Compound; Space group; Case; Method; Remark; Result; experiment
ZrWN2; R-3m, No. 166; -; PET-OMat-S (machine-learned potential); -; mean atomic volume 11.1 Å3/atom; -
Fe3Co3PtNi5; Pm, No. 6; -1.2% [001] uniaxial strain; EAM (force field); -; "ΔE vs. the undeformed cell 0.508 meV/atom; uniaxial stress σ (positive in tension) -1.151 GPa"; -
CaGaGeH; P3m1, No. 156; -; WC; -; orientationally averaged effective hole mass (harmonic average) 0.136 m_0; -
BiP (bismuth phosphide); R3m, No. 160; -; DFT-PBE; without LO-TO splitting; maximum zone-center phonon frequency (no LO-TO splitting) 216 cm⁻¹; -
AgCo3; Pmmm, No. 47; -; EAM (force field); -; "arithmetic mean of the Voigt and Reuss shear moduli 42.93 GPa; polycrystalline Young's modulus (Hill) 117.7 GPa; Poisson's ratio (Hill) 0.370; longitudinal sound speed in the polycrystalline material 4.765 km/s; polycrystalline shear wave velocity 2.161 km/s; Debye temperature from elastic constants 309.6 K"; -
ordered Ba0.5Sr0.5O10; P422, No. 89; -; DFT (LDA); -; mean density of states in a window of roughly ±0.4 eV centred on E_F 0.584 states/eV per atom; -
hcp rhodium metal; -; -; GFN1-xTB (tight binding); -; mean atomic volume 14.4 Å3/atom; Rh (Fm-3m): volume = 13.75 Å³/atom (diffraction)
ordered W0.25Mo0.75S2; Imm2, No. 44; -0.5% biaxial strain parallel to (010); optB88-vdW; -; "ΔE vs. the undeformed cell 0.768 meV/atom; ⟨σ_∥⟩ (tension positive) -1.336 GPa"; -
cubic perovskite CsCdF3; Pm-3m; -; DFT-r2SCAN; -; mean atomic volume 18.1 Å3/atom; -
SrO2 (strontium peroxide); I4/mmm, No. 139; -; r²SCAN+rVV10; -; mean atomic volume 13.7 Å3/atom; volume = 13.76 Å³/atom (diffraction)
RuRhCo2; Cm, No. 8; +1% biaxial strain parallel to (010); DFT-PBEsol; -; "mean density of states in a window of roughly ±0.2 eV centred on E_F 1.318 states/eV per atom; average v_F 2.699 10⁵ m/s; spin polarization around the Fermi energy -0.08 %; largest single-site spin moment (m_max) 1.456 Bohr magnetons"; -
Pb3ZrSn2O9; P-3m1, No. 164; -; DFT-PBE; -; mean atomic volume 14.3 Å3/atom; -
HgZnSSe; R3m, No. 160; -; SevenNet-l3i5+D3(BJ) (machine-learned potential); -; "arithmetic mean of the Voigt and Reuss shear moduli 13.86 GPa; polycrystalline Young's modulus (Hill) 38.40 GPa; second-order elastic constant C11 74.03 GPa; second-order elastic constant C12 42.77 GPa; second-order elastic constant C13 42.65 GPa; second-order elastic constant C33 104.6 GPa"; -
CuIn; P4/mmm, No. 123; keeping the AgIn lattice; PW91; -; "mean density of states in a window of roughly ±0.2 eV centred on E_F 0.404 states/eV per atom; average v_F 11.09 10⁵ m/s"; -
ThSbTe; P4/nmm, No. 129; +1% biaxial strain parallel to (001); DFT-r2SCAN; -; "mean density of states in a window of roughly ±0.2 eV centred on E_F 0.388 states/eV per atom; ΔE vs. the undeformed cell 2.024 meV/atom; ⟨σ_∥⟩ (tension positive) 1.139 GPa"; -
Mo4CoNi; R-3m, No. 166; -; DFT (LDA); doubtful; largest single-site spin moment (m_max) 0.000 Bohr magnetons; -
zinc-blende ZnS; F-43m; -; Stillinger-Weber (force field); -; mean atomic volume 19.7 Å3/atom; volume = 19.09 Å³/atom (diffraction)
CoPtAl2; Fm-3m; on the lattice of CoNiAl2; DFT-PBE; -; net spin moment 0.24 Bohr magnetons per atom; -
ordered Hf0.75Zr0.25O2; P1, No. 1; +1.5% biaxial strain parallel to (001); DFT-PBE; -; "orientationally averaged effective hole mass (harmonic average) 1.792 m_0; ΔE vs. the undeformed cell 6.664 meV/atom; ⟨σ_∥⟩ (tension positive) 6.511 GPa"; -
CdCoO2; R-3m; -2.4% biaxial strain in the (11-20) plane; DFT-PBEsol; -; mean atomic volume 10.9 Å3/atom; -
GaTaO4; P3121; -; MACE-MPA-0 (machine-learned potential); -; "second-order elastic constant C44 9.24 GPa; Poisson's ratio (Hill) 0.217; longitudinal sound speed in the polycrystalline material 2.378 km/s; polycrystalline shear wave velocity 1.430 km/s; Debye temperature from elastic constants 178.8 K"; -
TiWAl6; C2/m, No. 12; -; DFT-PBEsol; -; mean atomic volume 15.1 Å3/atom; -
LaOs3Si2; P6/mmm, No. 191; -; DFT-PBEsol; -; formation energy per atom -0.41 eV/atom; -
CdZn5O6; Cm, No. 8; +2.4% biaxial strain parallel to (100); AM05; -; mean atomic volume 12.7 Å3/atom; -